First-principles data

Calculations on GaCoSc (Pnma) with r2SCAN yield a transport spin polarization for the optimal current direction of 16 %, a max. AM spin splitting of 0.31 eV, a mean altermagnetic band splitting of 0.044 eV and an energy by which the lowest altermagnetic ordering is favored over its best non-AM competitor of 53.8 meV per magnetic atom.
Calculations on NaPF₆ (P2₁/c) with r2SCAN yield a mean atomic volume of 13.1 Å^3/atom. In experiments on NaPF6 (Fm-3m), the volume is 13.79 Å³/atom (diffraction).
With r2SCAN, we obtain for BiPbCsF₆ (Ima2) a mean atomic volume of 24.1 Å^3/atom.
With r2SCAN, we obtain for LiCo(CN2)2 (Pnnm) a mean atomic volume of 9.3 Å^3/atom.
Calculations on Be₄TeSe₃ (I-42m) with HSEsol yield a heat of formation of -0.82 eV/atom.
Calculations on BaAuBO3 (C2/m) with r2SCAN yield a density of 6.00 g/cc and a cohesive energy per atom of 5.53 eV/atom.
Calculations on Co(OH)2 (P-3m1) with r2SCAN yield a computed band gap of 1.42 eV.
Calculations on Ti7Ta2C6 (R-3) with r2SCAN yield a computed band gap of 0.00 eV.